First-principles data

formula, space group, theory, result, measured
stoiberite (Cu5V2O10), -, r2SCAN+U, atomic volume 11.6 Å3/atom, volume 11.50 Å³/atom (diffraction)
SrAg4As2, No. 136, r²SCAN, "absorption cross section per particle volume (C_abs/V) for a small sphere immersed in water, 400 to 700 nm 14 μm²/μm³; absorption cross section per particle volume (C_abs/V) for a small sphere immersed in water, 700 to 1350 nm 4.4 μm²/μm³", -
Ca2MnCl6, No. 58, HSE06, calculated VBM–CBM gap 5.53 eV, -
CaAl2C2, No. 164, r2SCAN shifted to the HSE06 gap, "index of refraction at 589 nm for light polarized perpendicular to the c-axis 2.89; n (E ∥ c, λ = 589 nm) 3.10", -